DFT results

Formula & Symmetry & Case & experiment & Method & Remark & Result \\
\hline
ordered Hg0.6Zn0.4Te & C2 & (100)-oriented surface, 5.0-Å-thick slab & - & HISS & - & calculated lowest direct bandgap 2.886 eV \\
Ir3RuSc4 & I4/mmm & hafnium replacing scandium (Hf_{Sc}), 1-in-16 replacement & - & r2SCAN+SOC & doubtful: it includes the strain energy of another functional's geometry & substitutional energy -0.38 eV \\
SnGe4C & Cm & (010)-oriented surface, 5.7-Å-thick slab & - & DFT-HSE06 & doubtful: the run may have ended in a false, metastable or unconverged electronic or spin state & work function φ 4.82 eV \\
ordered Sc0.5Ga0.5N & R-3m & - & - & DFT-r2SCAN & - & a-axis length 3.119 Å; c-axis length 14.87 Å \\
AgVZr & P4/nmm & (110)-oriented surface, 8.6-Å-thick slab & - & DFT-r2SCAN & - & average DOS within approximately ±0.2 eV of the Fermi level 1.083 states/eV per atom \\
Ba4SbTe2Br & I4/mmm & neutral antimony vacancy (V_{Sb}), pure-element reservoirs, 40-atom supercell & - & DFT-r2SCAN & doubtful & E_f 3.64 eV \\
Bi2STeI2 & - & neutral sulfur antisite on the tellurium site (S_{Te}) in a sheet, pure-element reservoirs, 36-atom supercell & - & DFT-HSE06 & - & E_f -0.19 eV \\
MgPb2S2Se & P-3m1 & (11-20) surface, 8.1 Å film & - & DFT-r2SCAN & - & ionisation energy 5.10 eV \\
Mo3S3Se2Te & P1 & neutral O interstitial, 36-atom cell, from the pure elements & - & r2SCAN+rVV10 & doubtful: it includes the strain energy of another functional's geometry & E_f 1.15 eV \\
Y6Sb2AsTe3 & P-1 & - & - & DFT-HSE06 & - & average DOS within approximately ±0.4 eV of the Fermi level 0.309 states/eV per atom \\
SnRuCa & P4/nmm & - & - & TASK & - & average DOS within approximately ±0.2 eV of the Fermi level 0.329 states/eV per atom \\
D019 Co3Mo & P6_3/mmc & (0001)-oriented surface, 4.0-Å-thick slab & - & WC & - & average DOS within approximately ±0.2 eV of the Fermi level 1.266 states/eV per atom; degree of spin polarisation around EF -51.39 %; maximum spin magnetic moment on a single atom 0.808 μ_B \\
Sn2Zn2SiGeO10 & C2 & - & - & DFT-r2SCAN & - & excess enthalpy over a mechanical mixture of C2/c ZnSnGeO5 and C2/c ZnSnSiO5 3.805 meV per atom \\
SnTaSc2Ba4O12 & I4/mmm & - & - & DFT-PBEsol & - & E_form -2.94 eV/atom \\
SnZn2SiAs4 & P1 & - & - & PET-OMat-S (machine-learned potential) & - & Debye temperature (elastic) 287.9 K \\
inverse Heusler GaNiFe2 & - & (110)-oriented surface, 4.0-Å-thick slab & - & DFT-PBEsol & - & maximum spin magnetic moment on a single atom 2.730 μ_B \\
Ca6Si2O & P2_1/c & strontium replacing calcium (Sr_{Ca}) (site 1 of 3), 1-in-24 replacement & - & DFT-PBEsol & - & substitutional energy 0.30 eV \\
La2O3 & R-3c & - & La2O3 (P-3m1): band gap 5.7 eV & DFT-HSE06 & - & calculated band gap 5.24 eV \\
ordered MnP0.5As0.5 & Pmn2_1 & (100)-oriented surface, 9.7-Å-thick slab & - & DFT-r2SCAN & - & net magnetization 1.17 μB/atom \\
Y2RhSn & P21/m & (100) surface, 11.6 Å film & - & vdW-DF3-opt1 & - & average DOS within approximately ±0.2 eV of the Fermi level 0.767 states/eV per atom \\
Heusler InAg2Y & - & - & volume 20.66 Å³/atom (diffraction) & DFT-PBEsol & - & volume per atom 20.4 Å³ per atom \\
Hf2S & P-3m1 & - & - & PET-MAD-S 1.6 (machine-learned potential) & - & bulk modulus 121 GPa \\
CaPdIn2 & Cmcm & (001) surface, 7.7 Å film & - & DFT-HSE06 & - & work function φ 3.81 eV \\
W3NbS3Se5 & Pm & neutral selenium vacancy (V_{Se}) (site 4 of 5), pure-element reservoirs, 24-atom supercell & - & r2SCAN+rVV10 & - & E_f 2.91 eV \\